Calculated properties

According to HSE06+D3(BJ), cristobalite-type BAsO₄ in I4̄ (at 10 GPa) has a computed min. direct gap of 6.739 eV. According to mBJ, rutile ZnF2 in P42/mnm (+2% biaxial strain in the (001) plane) has a computed min. direct gap of 6.674 eV. Experiment gives unstrained ZnF2 (P42/mnm) a band gap of 7.0 eV. At the HSE06@PBE level, trigonal GaAl₂N₃ in P3m1 shows a computed min. direct gap of 4.338 eV. Experiment gives GaAl2N3 (alloy, P63mc) a band gap of 4.87 eV (film, optical transmittance and reflectance). At the GLLB-SC level, rhombohedral RbO₃Cl in R3m (on the lattice of RbO3Br) shows a computed min. direct gap of 8.143 eV. According to GW (G₀W₀@PBE), GaAs (-3% biaxial strain in the (111) plane) has a computed min. direct gap of 1.347 eV. Experimentally, unstrained GaAs (F-43m) has a band gap of 1.4 eV (300 K). At the DFT (PBEsol) level, tetragonal CdZn₂O₃ in I4/mmm (on the lattice of MgZn2O3) (remark: doubtful: the gap is so narrow that the bands may be crossed or inverted) shows a computed min. direct gap of 2.386 eV. At the GW (G₀W₀@PBE) level, BaMg2Sb2 in P-3m1 (at 4.5 GPa) shows a computed min. direct gap of 2.076 eV. According to PBE0, cubic Li₂CuSb in F4̄3m has a computed min. direct gap of 2.275 eV. According to GW (G₀W₀@PBEsol), tetragonal GeSiC₂ in P4̄m2 has a computed min. direct gap of 2.610 eV. At the GW (G₀W₀@LDA) level, InP shows a computed min. direct gap of 1.261 eV. In the lab, it shows a band gap of 1.34 eV (zinc blende, 300 K). According to mBJ, tetragonal Zn₃S₂Se in I4̄m2 has a computed min. direct gap of 3.335 eV. At the PBE0 level, trigonal AlB₂N₂P in P3m1 shows a computed min. direct gap of 3.158 eV. At the DFT-LDA level, tetragonal ScYAl₂N₄ in P4mm (remark: doubtful: the gap is so narrow that the bands may be crossed or inverted) shows a computed min. direct gap of 0.073 eV. According to PBEsol+D3, cubic BaCl2 in Fm-3m (at 6 GPa) has a computed min. direct gap of 5.915 eV. According to GW (G₀W₀@PBE), layered LiCoO₂ in R3̄m (+1.5% biaxial strain in the (0001) plane) has a computed min. direct gap of 1.997 eV. According to GW (G₀W₀@PBE), cubic ZrPtGe in F4̄3m has a computed min. direct gap of 2.436 eV.